Simulation summary

ReNi8 (I4/mmm) | r²SCAN (remark: without LO-TO splitting) | highest zone-center phonon: 299 cm-1
Mg2Sc2Cu4B (I4/mmm) | PBEsol (remark: without LO-TO splitting) | highest zone-center phonon: 603 cm-1
Sr3SiO5 (P-43m) | MACE-MPA-0+D3(BJ) (machine-learned potential) (remark: without LO-TO splitting) | highest zone-center phonon: 876 cm-1
Sb4Se3 (R-3m), uniaxial strain ε = +1% along [1-100] | r2SCAN+D3(BJ) (remark: without LO-TO splitting) | highest zone-center phonon: 198 cm-1
Cs2TiSe3 (Cmcm), -1% (010) biaxial strain | r²SCAN (remark: without LO-TO splitting) | highest zone-center phonon: 353 cm-1
TaMo6 (R-3m), +1% (0001) biaxial strain | PBEsol (remark: without LO-TO splitting) | highest zone-center phonon: 235 cm-1
MnO2 (Pnnm), at 4.5 GPa | LDA (remark: without LO-TO splitting) | highest zone-center phonon: 781 cm-1 [observed: MnO2 (lambda, delithiated spinel, Fd-3m) at ambient pressure: highest zone-centre phonon = 640 cm⁻¹ (powder, ex situ Raman mapping)]
RbLiZrF6 (P312) | PET-MAD-S 1.6 (machine-learned potential) (remark: without LO-TO splitting) | highest zone-center phonon: 569 cm-1
Ge3Si11 (R3m) | r²SCAN (remark: without LO-TO splitting) | highest zone-center phonon: 504 cm-1
IrCu2Al (F-43m) | r²SCAN (remark: without LO-TO splitting) | highest zone-center phonon: 313 cm-1
InP (P63/mmc), under an applied pressure of 2 GPa | PET-OMat-S (machine-learned potential) (remark: without LO-TO splitting) | highest zone-center phonon: 252 cm-1 [observed: InP (zincblende, F-43m) at ambient pressure: highest zone-centre phonon = 308.2 cm⁻¹ (4.2 K, quoted from earlier work)]
GaScIn2N4 (Cmmm) | HSE06 (remark: without LO-TO splitting) | highest zone-center phonon: 659 cm-1
La3In2Ga (P-3m1), uniaxial strain ε = -1.5% along [11-20] | PBEsol (remark: without LO-TO splitting) | highest zone-center phonon: 144 cm-1
Zr2RuCo3 (R-3m) | r²SCAN (remark: doubtful: the cells may be in different spin or electronic states, so their differences needn't come from the stated change; without LO-TO splitting) | highest zone-center phonon: 298 cm-1
TiNbV4 (F-43m) | r²SCAN (remark: without LO-TO splitting) | highest zone-center phonon: 332 cm-1
Hf2CuNi (Amm2) | SevenNet-0 (machine-learned potential) (remark: without LO-TO splitting) | highest zone-center phonon: 184 cm-1
SiSSe (C2/m), at 2 GPa | LDA (remark: doubtful: it relaxed to a cell whose proportions differ from the given one's by over 8%; without LO-TO splitting) | highest zone-center phonon: 577 cm-1
AgAu5Sn2 (I4/mmm) | PBEsol (remark: without LO-TO splitting) | highest zone-center phonon: 143 cm-1
Ga2Al2N3As (P3m1), under an applied pressure of 10 GPa | PBEsol (remark: without LO-TO splitting) | highest zone-center phonon: 713 cm-1
2H-SiC (P63mc), +1.2% shear strain between [11-20] and [1-100] | r²SCAN (remark: without LO-TO splitting) | highest zone-center phonon: 848 cm-1 [observed: unstrained SiC (3-layer polytype, F-43m): highest zone-centre phonon = 795 cm⁻¹ (Raman)]
RbLiZnS2 (I-4m2) | PBEsol (remark: without LO-TO splitting) | highest zone-center phonon: 426 cm-1
RbLi2SbBr6 (R-3), (0001) biaxial strain, ε∥ = +1.6%, ε⊥ = 0 | PET-MAD-S 1.6 (machine-learned potential) (remark: without LO-TO splitting) | highest zone-center phonon: 241 cm-1
LiMn3S4F2 (P-3m1), uniaxial strain ε = -2% along [11-20] | rVV10 (remark: without LO-TO splitting) | highest zone-center phonon: 350 cm-1
PbCd3SeTe3 (Pmm2) | PET-MAD-S 1.6 (machine-learned potential) (remark: without LO-TO splitting) | highest zone-center phonon: 161 cm-1
Ti3Pt4 (I4/mmm) | HSE06 (remark: without LO-TO splitting) | highest zone-center phonon: 290 cm-1
CuHg2InSe4 (I-4), +1% (001) biaxial strain | vdW-DF-C09 (remark: without LO-TO splitting) | highest zone-center phonon: 212 cm-1
Ge5SSeTe3 (Cm), +2% biaxial strain in the (001) plane | PBEsol (remark: without LO-TO splitting) | highest zone-center phonon: 238 cm-1
HfPdAgAl (F-43m), at 10 GPa | LDA (remark: without LO-TO splitting) | highest zone-center phonon: 260 cm-1
PtIr2CuAl4 (P4mm) | PET-OMat-S (machine-learned potential) (remark: without LO-TO splitting) | highest zone-center phonon: 388 cm-1
orthorhombic tridymite (SiO2) (C2221), under an applied pressure of 1.5 GPa | r²SCAN (remark: without LO-TO splitting) | highest zone-center phonon: 1266 cm-1 [observed: SiO2 (rutile (stishovite), P42/mnm) at ambient pressure: highest zone-centre phonon = 967 cm⁻¹ (Raman scattering)]
Mg2Cd3S5 (R-3m) | PET-OMat-S (machine-learned potential) (remark: without LO-TO splitting) | highest zone-center phonon: 341 cm-1
Mg2CdHgSe4 (Pm) | r²SCAN (remark: without LO-TO splitting) | highest zone-center phonon: 297 cm-1